First-principles data

orthorhombic CoTe2, reaction: uptake_S by the RPA on a reaction (on r2SCAN's orbitals) => energy released on reaction with solid S (RPA) 0.43 eV per S atom
triclinic Ru2AuYO6 [P1] by DFT-r2SCAN (remark: the magnetic order is undecided) => largest atomic magnetic moment 1.35 Bohr magnetons, magnetization 0.01 T, absolute DOS spin polarization at EF 6 %, ferromagnetic stabilization energy relative to the lowest competing magnetic order -12 meV per magnetic atom
tetragonal Sn3GaAs5 [P-4] by r2SCAN+rVV10 => total magnetic moment per atom 0.00 μB per atom
hexagonal Ge2MoN4 [P63/mmc] by DFT-r2SCAN => volume per atom 11.5 Å^3/atom
tetragonal ordered Hg0.2Zn0.8Se [I-4] by DFT-HSE06 => theoretical minimum direct energy gap 1.84 eV
NiCr2ZrO6 [P-1] by r2SCAN+U => ΔHf -2.54 eV atom⁻¹
anti-PbO-type CoSe, double counting: fixed, bands: r2scan, kelvin: 600 by r2SCAN+DMFT at 600 K with a fixed double counting, paramagnetic => PM-state E_gap (DMFT) 0.0 eV, DMFT long-time local moment along one axis in the paramagnetic state, maximum over sites 0.44 Bohr magnetons, maximum root-mean-square z component of the instantaneous local moment in DMFT 1.57 Bohr magnetons
orthorhombic AlCa3Sb3 [Pnma] by DFT-HSE06 => theoretical minimum direct energy gap 0.75 eV [measured: band gap = 0.65 eV]
rhombohedral Ga4Cu4MgSc3Li3 [R3m] by DFT-PBEsol => bulk elastic modulus 80 GPa
tetragonal WFeO4Cl [P4/nmm] by r2SCAN+U+rVV10 => bulk elastic modulus 46 GPa
tetragonal SnInCr2Ti4(001) surface [P-4m2] by DFT-r2SCAN => surface energy 1.87 J m⁻²
CoSi2Bi [Pmmn] by r2SCAN+rVV10 => mass density 7.31 g/cm3, energy relative to the most stable decomposition products 292 meV atom⁻¹, cohesive energy 4.31 eV atom⁻¹, DOS at EF 0.25 per eV per atom
orthorhombic WZrO4 [Cmcm] by DFT-r2SCAN => total magnetic moment per atom 0.00 μB per atom
orthorhombic MgB12H10(013) surface [Imma] by DFT-r2SCAN (remark: may be polar) => surface energy 0.65 J m⁻²
monoclinic AlBO3 [C2/c] by DFT-r2SCAN => bulk elastic modulus 233 GPa [measured: AlBO3 (R-3c): bulk modulus = 207.2 GPa (synchrotron powder XRD in a diamond anvil cell at room temperature)]
trigonal AlSbSiO6 [P312] by r2SCAN+rVV10 => total magnetic moment per atom 0.00 μB per atom
hexagonal AlIn2FeO6(21-30) surface [P-6m2] by r2SCAN+U => surface energy 1.39 J m⁻²
hexagonal BN [P63mc] by DFT-r2SCAN => mass density 3.50 g/cm3, energy relative to the most stable decomposition products 62 meV atom⁻¹, cohesive energy 6.81 eV atom⁻¹ [measured: BN (cubic (β), F-43m): density = 3480 kg/m³; BN (phase not stated): cohesive energy = 6.68 eV per atom (tetrahedrally bonded form)]
VMnSi [P-62m] by DFT-r2SCAN => bulk elastic modulus 143 GPa
orthorhombic ScSi3 [Cmcm] by DFT-r2SCAN => ΔHf -0.27 eV atom⁻¹
triclinic CuSrAsF7 [P-1] by r2SCAN+rVV10 (remark: the magnetic order is undecided) => largest atomic magnetic moment 0.79 Bohr magnetons, magnetization 0.08 T, ferromagnetic stabilization energy relative to the lowest competing magnetic order 0.0 meV per magnetic atom
monoclinic B2O2S [P21/m] by r2SCAN+rVV10 => mass density 1.99 g/cm3, energy relative to the most stable decomposition products 38 meV atom⁻¹, cohesive energy 6.12 eV atom⁻¹
Sc2ZnGe3 [Amm2], no spin by DFT-r2SCAN => ΔHf -0.51 eV atom⁻¹
monoclinic Zr2AgLiN2S2 [Pm] by DFT-r2SCAN => ΔHf -1.50 eV atom⁻¹